DFT results

CuGaSe2 (space group P3m1)
functional: LDA (VWN)
computed VBM–CBM gap: 0.00 eV
lab value: CuGaSe2 (chalcopyrite, I-42d): band gap 1.67 eV (direct)

Hf2TaNbSi2 (space group Immm)
functional: WC
DOS within ~0.4 eV of EF: 0.494 states/eV per atom

Be2SnSiAs4 (space group I-4)
functional: HSE06
remark: without LO-TO splitting
top zone-centre optical mode: 561 cm⁻¹

In2AlGaS4 (space group Cm), +0.5% isotropic strain within the (010) plane
functional: DD-r²SCANH
computed Eg^dir: 2.335 eV

rock-salt SrO (space group Fm-3m), -1.6% biaxial strain in the (001) plane
functional: LDA
remark: without LO-TO splitting
top zone-centre optical mode: 254 cm⁻¹
lab value: unstrained SrO (Fm-3m): highest zone-centre phonon 227 cm⁻¹ (infrared dielectric response)

Mg2ScPd2 (space group C2/m)
functional: MACE-MPA-0 (machine-learned potential)
volume per atom: 18.0 Å³/atom

WMoSi (space group Pmmn)
functional: r2SCAN
DOS within ~0.2 eV of EF: 0.426 states/eV per atom
intraband plasma frequency ωp (isotropic average): 4.058 eV
direction-averaged ρλ: 15.71 10⁻¹⁶ Ω m²

Na2YInO4 (space group P2/m)
functional: WC
average electron effective mass: 0.31 m0

BaAgGe (space group P-6m2)
functional: PBEsol
volume per atom: 27.7 Å³/atom

NaPS2 (space group Cc)
functional: PBEsol
average high-frequency dielectric constant: 5.240
zero-frequency electronic refractive index (directional average): 2.289

SiGe (space group P3m1), under an applied pressure of 3 GPa
functional: Tersoff (force field)
remark: without LO-TO splitting
top zone-centre optical mode: 466 cm⁻¹
lab value: Si0.5Ge0.5 (diamond-type random alloy, Fd-3m): highest zone-centre phonon 490 cm⁻¹ (film, 300 K, Raman scattering)

CdZn2Se2Te (space group Cmc2_1)
functional: PBEsol
hole effective mass (harmonic mean over directions): 0.205 m0
Voigt–Reuss–Hill shear modulus: 21.51 GPa
Young's modulus (Voigt–Reuss–Hill average): 57.11 GPa
polycrystalline Poisson's ratio ν (Hill average): 0.328
polycrystalline longitudinal sound velocity: 3.850 km/s

FeCo2Pt (space group P4/mmm)
functional: SevenNet-l3i5 (machine-learned potential)
volume per atom: 12.2 Å³/atom

Ba8CuAu3 (space group C2/m)
functional: PET-MAD-S 1.6 (machine-learned potential)
volume per atom: 41.4 Å³/atom

Li6As2O6SeS (space group R3)
functional: HSE06
volume per atom: 14.7 Å³/atom

AgMg2AlTe4 (space group I-42m), at 1.5 GPa
functional: LDA
volume per atom: 30.2 Å³/atom

CuNbGe (space group I4/mmm)
functional: HSE06
formation enthalpy: -0.37 eV atom⁻¹

PdIn (space group P63/mmc)
functional: PBEsol
remark: doubtful
avg. Fermi velocity vF: 8.664 10⁵ m/s

KNaCdTe2 (space group I-4m2), constrained to the KNaHgTe2 lattice
functional: HSE12
computed VBM–CBM gap: 1.99 eV

Fr3CsPt2H4 (space group Amm2), +3% isotropic strain within the (100) plane
functional: r²SCAN+SOC
computed VBM–CBM gap: 1.22 eV

K3NaCu2As2 (space group Pm)
functional: r2SCAN
formation enthalpy: -0.44 eV atom⁻¹

TiVRu2Si4 (space group P4/mmm), constrained to the TiVNi2Si4 lattice
functional: PBEsol+SOC
net spin moment: 0.08 μB/atom

Ru2TiMoSi4 (space group Pm)
functional: HSE06
remark: doubtful: it includes the strain energy of another functional's geometry
formation enthalpy: -0.54 eV atom⁻¹

NbMo2W (space group Ama2)
functional: WC
remark: doubtful: it includes the strain energy of another functional's geometry
ΔE_mix vs. Pm-3n Nb3W and Pm-3n Mo3W: -28.25 meV/atom

Ta2W4Ti (space group R-3m)
functional: PBEsol
formation enthalpy: -0.05 eV atom⁻¹

Be2CdZn3Se6 (space group P3m1)
functional: PBEsol
ΘD (elastic): 283.6 K

SbS2 (space group C2/m), +0.5% isotropic strain within the (001) plane
functional: rVV10
remark: without LO-TO splitting
top zone-centre optical mode: 441 cm⁻¹

Au2Bi2O2SSe (space group P4mm)
functional: HISS
computed VBM–CBM gap: 1.06 eV

Zr3MoRu2 (space group P4/mmm)
functional: HSE06
bulk modulus B: 186 GPa

Mo2AlRh (space group Pmm2)
functional: PBEsol
DOS within ~0.2 eV of EF: 0.633 states/eV per atom
avg. Fermi velocity vF: 3.567 10⁵ m/s
intraband plasma frequency ωp (isotropic average): 4.628 eV
direction-averaged ρλ: 10.92 10⁻¹⁶ Ω m²

InAlS2 (space group Cm)
functional: rVV10
average electron effective mass: 0.27 m0

Ta6O (space group C2/m), -2.4% isotropic strain within the (001) plane
functional: SevenNet-0 (machine-learned potential)
lowest optical phonon frequency at Γ (imaginary shown as negative): 37.56 cm⁻¹